Crystal, Symmetry, System, experimental value, Method, Remark, Result
TaWSSe3, P-3m1, -, -, r2SCAN+D3(BJ), -, length of lattice vector a 3.338 Å; length of lattice vector c 25.67 Å; mass density 8.495 g/cc; average distance from each atom to its closest neighbor 2.520 Å; minimum first-shell distance around W 2.437 Å; longest W–neighbour distance in the first coordination sphere 2.544 Å
MoFeIrGe, F-43m, -, -, DFT-r2SCAN, not the ground state, compression modulus 237 GPa
KUF6, R-3, -, -, HISS, -, average volume per atom 17 Å³ per atom
ordered FrNa0.5Li0.5Se, P-4m2, "uniaxially strained by +3% along [100], zero transverse strain", -, DFT-PBEsol, -, median optical transition energy 5.106 eV; strain energy Es 2.801 meV per atom; axial stress under uniaxial loading (tensile positive) 0.963 GPa
TiSHCl, R3m, +0.8% biaxial strain in the (0001) plane, -, rVV10, -, average volume per atom 15 Å³ per atom
Pb2SeS, P4/mmm, -0.75% biaxial strain in the (001) plane, -, DFT-PBEsol, -, strain energy Es 1.561 meV per atom; average in-plane stress (σxx + σyy)/2 (tensile > 0) -1.202 GPa
PdCo2Si4, R-3m, -, -, DFT-r2SCAN, -, average volume per atom 13 Å³ per atom
TiVInC, P63mc, -, -, SevenNet-0 (machine-learned potential), without LO-TO splitting, highest Γ-point phonon frequency 470 cm^-1
hexagonal Ti5Si3, -, -, -, DFT-r2SCAN, -, reflectance (589 nm) 57.09 %; real refractive index (589 nm) 3.143; imaginary refractive index (589 nm) 3.484; real refractive index (193 nm) 2.206; imaginary refractive index (193 nm) 2.220
LaZrN2, P4/mmm, -, -, DFT-PBEsol, -, θD from elastic constants 517.6 K
Fe3Se4, C2/m, -, "saturation moment per atom 0.1286 μB (powder, experimental value quoted from Lambert-Andron 1969)", DFT-PBEsol, -, magnetization M 0.4 μ_B/atom
K2NaGeOF5, I4mm, (110) plane strained biaxially by +2.25%, -, DFT-PBEsol, -, calculated direct band gap 3.279 eV
C4H10N2O4, P212121, "-1.5% biaxial strain parallel to (001), zero out-of-plane strain", -, EV93, -, me* 3.37 m₀
Ca2CoPt3, C2/m, -, -, HISS, -, calculated band-gap energy 0.0 eV
Hf4Ru5Zn, P4/mmm, 5 GPa, -, r2SCAN+SOC, -, D(E) averaged from about 0.2 eV below to about 0.2 eV above EF 0.329 states/eV per atom
L12 FePd3, -, 7.5 GPa, "FePd3 (Cu3Au type, Pm-3m) at ambient pressure: saturation moment per atom 1.09 μB (0 K, ordered state)", DFT-PBEsol, -, magnetization M 1.1 μ_B/atom
ZrMnNi2, Pmmm, -, -, SevenNet-l3i5 (machine-learned potential), not the ground state, θD from elastic constants 355.7 K
NbIrCu4, F-43m, -, -, DFT-HSE06, without LO-TO splitting, highest Γ-point phonon frequency 384 cm^-1
Bi2O2ClBr, -, sheet, -, DFT-PBEsol, doubtful, valence band maximum below the vacuum level 7.3 eV
Al6Te2Se3S, P3m1, -1% biaxial strain in the (0001) plane, -, HSEsol, -, calculated direct band gap 2.180 eV; directional harmonic mean hole mass ⟨1/mh*⟩⁻¹ 0.311 m₀
CrZr2NbN4, I-4m2, "AFM, alternating (110) planes", -, DFT-PBEsol, -, magnetization M 0.0 μ_B/atom
alpha-GeSe, Pnma, -, "smallest direct gap 1.15 eV (single crystal, room-temperature absorption)", QSGW, -, calculated direct band gap 1.452 eV
Ga2Al4P3Sb3, P-4m2, "P-4m2 site ordering, fraction of unlike pairs = 44%", -, PET-MAD-S 1.6 (machine-learned potential), -, average volume per atom 25 Å³ per atom
Be2Zn3S3Te2, R3m, -, -, r2SCAN+SOC, -, directional harmonic mean hole mass ⟨1/mh*⟩⁻¹ 0.288 m₀